Relaxed structures from a DFT study of interstitial N in PbZrO3 (Pbam)

They can include metastable forms and reference structures, such as a clean host or a free molecule. Learned potentials proposed many of the starting structures, and made any amorphous part.

A periodic cell (1 N, 48 O, 16 Pb and 16 Zr atoms, charge -2, net moment 1 μB), relaxed in DD-RSH-CAM:
81
Lattice="-5.9157 0 8.2202 5.9157 0 8.2202 0 11.8259 0" pbc="T T T"
O -0.032 11.796 1.868
O -0.188 8.961 1.964
O 0.211 2.761 2.079
Zr 1.434 4.49 2.099
O -0.042 5.855 2.146
Zr -1.402 7.319 2.123
Zr 1.487 10.308 2.148
O -1.413 1.553 4.08
O 1.25 10.18 4.137
Pb 1.105 1.823 4.218
O 1.671 4.132 4.165
Pb -1.896 4.344 4.206
O -1.613 7.645 4.16
Pb 1.824 7.372 4.395
Pb -1.139 10.141 4.424
O 2.962 5.904 5.779
O -2.951 5.869 5.861
O 0.127 2.804 5.974
O -0.087 11.724 6.066
O -2.976 11.797 6.113
Zr 4.374 1.346 6.223
Zr -1.532 1.401 6.181
O -2.803 3.048 6.201
O 0.078 5.919 6.201
Zr -1.402 7.299 6.229
O 2.708 8.667 6.182
O -0.193 8.933 6.154
Zr -4.367 10.388 6.176
Zr 1.512 10.393 6.245
O 2.96 11.758 6.195
O -3.147 8.722 6.268
O 3.135 3.105 6.367
Zr 1.418 4.409 6.493
O -1.328 1.584 8.233
O 4.691 1.56 8.229
O -4.384 4.417 8.233
O 2.353 5.215 8.246
O -1.739 7.305 8.243
O 4.227 7.421 8.247
O -4.688 10.174 8.206
O 1.258 10.235 8.25
O 0.563 3.733 8.311
Pb -1.76 4.076 8.297
Pb 4.353 4.144 8.268
Pb 1.818 7.535 8.291
Pb -4.062 7.688 8.264
Pb 4.816 10.15 8.341
Pb 1.069 1.496 8.531
Pb -4.746 1.467 8.598
Pb -1.183 10.222 8.557
O 3.177 3.087 10.002
O -2.863 2.975 10.145
Zr 1.488 4.481 10.08
O -3.111 8.773 10.102
O -3.073 11.787 10.142
O 2.755 8.704 10.248
O -0.203 8.925 10.197
O -0.165 11.655 10.162
O 2.86 0.003 10.268
Zr 4.316 1.373 10.305
O 0.08 5.937 10.304
Zr -1.419 7.264 10.326
Zr 1.524 10.32 10.329
Zr -1.631 1.367 10.378
N 0.228 2.669 10.397
O -2.953 5.856 10.495
O 2.969 5.943 10.729
O 1.711 4.117 12.289
Pb 1.883 7.324 12.319
O -1.649 7.637 12.343
O 1.218 10.168 12.348
O -1.483 1.525 12.374
Pb 1.14 1.841 12.46
Pb -1.927 4.315 12.549
Pb -1.13 10.117 12.546
O 0.136 2.843 14.246
O -0.009 5.883 14.281
O -0.059 11.751 14.323
Zr 1.416 4.439 14.442
Zr -1.402 7.306 14.425
O -0.253 8.981 14.405

A periodic cell (1 N, 48 O, 16 Pb and 16 Zr atoms, charge +1), relaxed in DD-RSH-CAM:
81
Lattice="-5.9157 0 8.2202 5.9157 0 8.2202 0 11.8259 0" pbc="T T T"
O 0.186 2.877 1.912
O -0.015 5.907 1.943
O -0.242 8.991 1.932
Zr 1.339 10.279 2.038
Zr 1.423 4.493 2.074
Zr -1.423 7.327 2.072
O 0.039 0.04 2.19
O -1.291 1.751 4.077
Pb -1.798 4.108 4.139
O 1.694 4.358 4.08
O -1.718 7.455 4.084
O 1.19 10.015 4.11
Pb 1.83 7.668 4.238
Pb 1.088 1.636 4.269
Pb -1.154 10.292 4.342
O -0.001 0.025 5.829
O 2.964 0.012 6.007
O -2.961 0.017 6.115
O 0.258 2.823 6.09
O -2.744 3.085 6.06
O 3.171 3.079 6.072
O 2.957 5.929 6.144
Zr -1.446 7.315 6.145
O -3.171 8.767 6.058
O 2.749 8.776 6.069
Zr 4.371 1.446 6.165
Zr -1.543 1.454 6.197
Zr 1.431 4.562 6.156
O 0 5.946 6.157
O -0.28 9.061 6.195
Zr -4.371 10.397 6.198
Zr 1.547 10.412 6.163
O -2.954 5.923 6.34
O 4.667 1.539 8.184
O -1.118 1.652 8.156
Pb 1.22 1.849 8.157
O -4.231 4.19 8.192
O 1.674 4.213 8.181
O 4.245 7.639 8.182
O -1.683 7.659 8.19
Pb 4.695 10.002 8.16
O -4.795 10.207 8.157
O 1.252 10.315 8.182
Pb -4.782 1.855 8.254
Pb -1.856 4.393 8.32
Pb -4.052 7.459 8.327
Pb -1.126 10 8.255
Pb 4.11 4.315 8.423
Pb 1.806 7.541 8.417
N -2.957 0.02 9.671
O -2.962 5.932 9.945
O 2.957 5.93 9.953
O 0.247 2.861 10.15
O -0.175 8.966 10.122
O -2.72 3.099 10.228
O 3.215 3.139 10.229
O 0.009 5.937 10.163
O 2.707 8.72 10.225
O -3.188 8.763 10.226
O 2.953 0.018 10.286
Zr 4.398 1.38 10.254
Zr -1.333 1.577 10.259
Zr 1.428 4.524 10.291
Zr -1.417 7.359 10.292
Zr 1.515 10.473 10.255
O -0.046 11.81 10.402
O -2.959 0.016 10.897
O -1.186 1.84 12.331
O 1.719 4.397 12.304
O -1.697 7.489 12.298
O 1.293 10.103 12.295
Pb 1.801 7.749 12.353
Pb -1.821 4.179 12.462
Pb -1.092 10.233 12.502
Pb 1.167 1.559 12.574
O 0 0.003 14.042
O -0.259 9.033 14.309
O 0.286 2.788 14.419
Zr 1.451 4.54 14.365
O 0.004 5.909 14.376
Zr -1.428 7.29 14.376

A periodic cell (48 O, 16 Pb and 16 Zr atoms), relaxed in DD-RSH-CAM:
80
Lattice="-5.9157 0 8.2202 5.9157 0 8.2202 0 11.8259 0" pbc="T T T"
O 0.182 2.861 1.944
O 0.001 5.921 1.951
O -0.191 8.963 1.954
Zr 1.387 4.473 2.091
Zr -1.42 7.354 2.091
O -0.004 11.823 2.254
O -1.299 1.741 4.1
O 1.71 4.398 4.101
O -1.715 7.439 4.1
O 1.297 10.076 4.101
Pb -1.827 4.094 4.196
Pb 1.809 7.731 4.165
Pb 1.102 1.533 4.296
Pb -1.107 10.281 4.285
O 0.002 11.821 5.812
O 2.94 0.011 6.064
O -2.758 3.057 6.084
O 3.149 3.058 6.076
O -3.158 8.759 6.083
O 2.75 8.753 6.1
O -2.941 11.804 6.075
Zr -1.559 1.432 6.203
Zr 4.369 1.431 6.194
O 0.238 2.79 6.157
Zr 1.436 4.526 6.164
O 0.002 5.912 6.185
Zr -1.438 7.295 6.171
O -0.243 9.031 6.16
Zr -4.371 10.394 6.196
Zr 1.558 10.387 6.199
O -2.961 5.911 6.293
O 2.951 5.915 6.387
O -1.22 1.47 8.218
O 4.675 1.485 8.21
Pb -4.783 1.834 8.247
O -4.25 4.196 8.207
O 1.649 4.166 8.205
O -1.657 7.633 8.21
O 4.262 7.646 8.201
O -4.682 10.32 8.21
O 1.214 10.34 8.214
Pb 1.165 1.823 8.261
Pb 1.873 7.441 8.341
Pb -1.158 9.998 8.251
Pb 4.767 9.993 8.265
Pb -1.863 4.387 8.411
Pb 4.064 4.367 8.382
Pb -4.084 7.458 8.427
O -2.965 5.909 9.943
O 2.955 5.905 9.921
O 0.21 2.832 10.197
O 3.181 3.107 10.247
O -0.02 5.894 10.176
O 2.738 8.722 10.233
O -0.217 8.985 10.203
O 2.942 0.006 10.317
Zr -1.534 1.391 10.265
Zr 4.387 1.393 10.278
O -2.722 3.112 10.253
Zr 1.406 4.477 10.304
Zr -1.404 7.347 10.308
O -3.204 8.7 10.257
Zr -4.402 10.441 10.275
Zr 1.538 10.409 10.272
O -2.944 11.808 10.312
O 0.002 0.001 10.566
O -1.301 1.755 12.318
O 1.71 4.383 12.312
O -1.733 7.419 12.319
O 1.31 10.067 12.318
Pb 1.081 1.521 12.394
Pb -1.818 4.089 12.392
Pb -1.077 10.294 12.419
Pb 1.813 7.708 12.45
O -0.004 11.82 14.032
O 0.217 2.804 14.398
Zr 1.424 4.51 14.38
O -0.002 5.907 14.387
Zr -1.421 7.306 14.376
O -0.22 9.007 14.371

A periodic cell (1 N, 48 O, 16 Pb and 16 Zr atoms, charge -1), relaxed in HSE06:
81
Lattice="-5.9157 0 8.2202 5.9157 0 8.2202 0 11.8259 0" pbc="T T T"
O 0.217 2.793 1.847
O -0.158 8.972 1.807
Zr 1.433 4.424 2.058
O 0.005 5.888 2.098
Zr -1.4 7.331 2.059
O 0.03 0.003 2.378
Pb 1.16 1.399 4.007
O -1.273 1.822 4.089
O 1.566 4.194 4.127
Pb 1.862 7.301 4.11
O -1.639 7.689 4.095
O 1.372 9.992 4.085
Pb -1.085 10.291 4.126
Pb -1.811 4.275 4.189
O 0.052 11.821 5.647
O -2.996 5.963 5.838
O 2.902 5.984 5.88
O -2.921 11.799 5.999
O 2.962 11.822 6.01
O -2.7 3.176 6.091
O -0.027 5.867 6.072
Zr -1.476 1.415 6.151
Zr 4.367 1.444 6.154
Zr 1.435 4.444 6.159
Zr -1.401 7.342 6.156
Zr -4.345 10.328 6.156
Zr 1.556 10.343 6.157
O 3.178 3.109 6.306
O -0.181 9.004 6.276
O -3.12 8.73 6.401
O 2.821 8.778 6.425
O 0.173 2.837 6.474
N -0.916 0.78 8.213
O 4.688 1.227 8.213
Pb -4.769 1.501 8.214
Pb 1.276 1.559 8.212
O -1.991 1.754 8.214
Pb -1.712 4.286 8.219
Pb 4.158 4.355 8.213
O -4.084 4.551 8.213
O 1.832 4.703 8.212
O -1.732 7.102 8.213
O 4.166 7.079 8.213
Pb -4.084 7.425 8.221
Pb 1.846 7.436 8.218
Pb -1.24 10.199 8.217
Pb 4.753 10.191 8.218
O -4.699 10.627 8.212
O 1.152 10.625 8.212
O 0.176 2.832 9.951
O -3.111 8.737 10.023
O 2.832 8.787 9.992
O 3.182 3.115 10.12
O -0.169 8.994 10.144
Zr -1.476 1.412 10.277
Zr 4.366 1.442 10.272
O -2.691 3.185 10.329
Zr 1.434 4.444 10.266
O -0.04 5.854 10.349
Zr -1.4 7.343 10.274
Zr -4.346 10.328 10.271
Zr 1.555 10.341 10.271
O 2.953 0.004 10.413
O -2.928 11.805 10.426
O 2.89 5.993 10.542
O -3.006 5.972 10.582
O 0.048 11.818 10.778
Pb -1.808 4.276 12.238
O -1.273 1.825 12.337
O 1.565 4.198 12.298
Pb 1.86 7.299 12.334
O -1.637 7.687 12.332
O 1.374 9.992 12.34
Pb -1.085 10.293 12.317
Pb 1.161 1.396 12.413
O 0.032 0.005 14.041
O 0.016 5.897 14.325
Zr 1.435 4.421 14.37
Zr -1.397 7.331 14.37
O 0.212 2.797 14.581
O -0.166 8.981 14.612

A periodic cell (1 N, 48 O, 16 Pb and 16 Zr atoms, charge +4, atomic moments summing to 0.8 μB), relaxed in r2SCAN with forces of up to 0.22 eV/Å left:
81
Lattice="-5.9157 0 8.2202 5.9157 0 8.2202 0 11.8259 0" pbc="T T T"
O 0.475 2.74 1.782
O -0.221 9.052 1.79
Zr -1.453 7.429 2.049
Zr 1.497 4.761 2.145
O -0.027 5.961 2.224
O -0.006 11.816 2.495
Pb -1.82 4.382 4.042
O -1.334 1.828 4.116
O 1.609 4.079 4.092
O -1.615 7.729 4.114
O 1.319 9.992 4.134
Pb -1.161 10.353 4.07
Pb 1.838 7.584 4.186
Pb 1.172 1.395 4.352
O 2.938 5.931 5.841
O -0.111 11.748 5.825
O 2.807 0.107 6.046
O -2.966 5.925 5.966
Zr 4.287 1.451 6.11
Zr 1.43 4.46 6.126
Zr -1.422 7.399 6.123
O -3.152 0.164 6.237
Zr -1.523 1.511 6.186
Zr -4.45 4.497 6.228
O -0.09 5.811 6.211
Zr 1.498 10.333 6.224
O 0.247 2.743 6.369
O -2.773 3.105 6.426
O 3.215 3.16 6.354
O 2.812 8.76 6.358
O -0.105 8.932 6.44
O -3.024 8.84 6.497
Pb -4.761 1.117 7.539
Pb -1.668 4.62 8.015
O -1.159 1.172 8.247
O 4.819 1.215 8.22
Pb 1.23 1.531 8.233
Pb 4.163 4.407 8.235
O 1.793 4.691 8.231
O 4.127 7.055 8.224
Pb 1.726 7.359 8.165
Pb -4.15 7.485 8.192
Pb -1.268 10.291 8.152
Pb 4.695 10.275 8.199
O 1.173 10.702 8.241
O -4.739 10.799 8.24
O -4.144 4.773 8.292
O -1.75 7.082 8.253
N -4.373 2.04 9.663
O -3.269 2.685 9.919
O 0.156 2.833 10.143
O 3.247 3.107 10.142
O -3.211 8.678 10.108
O 2.686 8.656 10.086
O -0.275 9.112 10.133
Zr 1.532 10.328 10.247
Zr -1.407 1.321 10.297
Zr 4.365 1.36 10.283
Zr 1.433 4.457 10.274
Zr -1.403 7.399 10.279
Zr -4.39 10.384 10.299
O 0.133 6.036 10.435
O 2.97 11.794 10.392
O -2.786 11.643 10.482
O 2.976 5.901 10.637
O 0.056 0.016 10.661
O -2.787 5.818 10.651
Pb 1.757 7.309 12.162
Pb -1.248 10.284 12.172
Pb 1.194 1.625 12.268
O -1.375 1.837 12.324
O 1.349 9.991 12.321
O 1.653 4.124 12.359
O -1.632 7.77 12.353
Pb -1.66 4.508 12.546
O -0.11 5.791 14.223
O -0.029 11.819 14.157
Zr 1.497 10.226 14.287
Zr -1.414 7.373 14.413
O 0.282 2.732 14.545
O -0.071 8.929 14.731

A periodic cell (1 N, 48 O, 16 Pb and 16 Zr atoms, atomic moments summing to 0.8 μB), relaxed in r2SCAN:
81
Lattice="-5.9157 0 8.2202 5.9157 0 8.2202 0 11.8259 0" pbc="T T T"
O 0.206 2.802 1.821
O -0.223 8.994 1.927
Zr 1.425 4.433 2.07
Zr -1.434 7.344 2.076
O 0.003 5.894 2.209
O 0.004 11.814 2.457
Pb -1.105 10.264 4.049
Pb 1.174 1.47 4.084
O -1.219 1.914 4.108
O 1.634 4.045 4.124
Pb -1.792 4.45 4.135
Pb 1.799 7.389 4.112
O -1.641 7.681 4.138
O 1.364 9.988 4.125
O -2.959 11.805 5.348
O 2.969 5.888 5.794
O -0.02 11.791 5.817
O -2.941 5.879 5.862
O 0.009 5.9 6.053
O 2.971 11.799 6.062
Zr -1.444 1.499 6.175
Zr 4.378 1.451 6.179
Zr 1.441 4.442 6.177
Zr -1.419 7.364 6.188
Zr 1.535 10.354 6.179
O 0.202 2.814 6.436
O -2.777 3.053 6.406
O 3.141 3.071 6.44
O -3.175 8.708 6.377
O 2.747 8.703 6.422
O -0.186 8.988 6.433
N -2.948 11.799 6.727
Pb -4.735 1.49 8.226
Pb -1.751 4.384 8.208
Pb 4.17 4.352 8.243
O -4.123 4.768 8.242
O 1.78 4.754 8.239
O -1.801 7.041 8.241
O 4.13 7.052 8.238
Pb -4.173 7.417 8.224
Pb 1.734 7.454 8.246
Pb -1.177 10.313 8.237
O 4.719 1.111 8.252
O -1.046 1.209 8.277
Pb 1.27 1.534 8.275
Pb 4.644 10.274 8.28
O -4.869 10.576 8.274
O 1.199 10.679 8.252
O -0.191 8.979 10.03
O 0.234 2.792 10.147
O -2.749 3.101 10.058
O 3.154 3.08 10.068
O -3.159 8.706 10.061
O 2.765 8.72 10.075
Zr -1.535 1.458 10.269
Zr 4.385 1.456 10.316
Zr 1.427 4.462 10.295
Zr -1.43 7.372 10.293
Zr -4.38 10.341 10.27
Zr 1.527 10.341 10.319
O -2.964 11.819 10.333
O -0.026 5.887 10.431
O 2.953 11.815 10.491
O 2.958 5.894 10.645
O -2.963 5.902 10.687
O -0.012 11.8 10.679
Pb 1.108 1.538 12.262
O -1.363 1.809 12.346
Pb -1.8 4.424 12.305
O -1.637 7.753 12.346
O 1.213 9.875 12.329
Pb -1.182 10.339 12.33
O 1.638 4.11 12.357
Pb 1.791 7.37 12.387
O 0.028 0.012 14.038
O 0.02 5.928 14.274
Zr 1.42 4.433 14.405
Zr -1.442 7.355 14.4
Zr 1.44 10.301 14.396
O -0.227 9.004 14.645
O 0.167 2.824 14.66
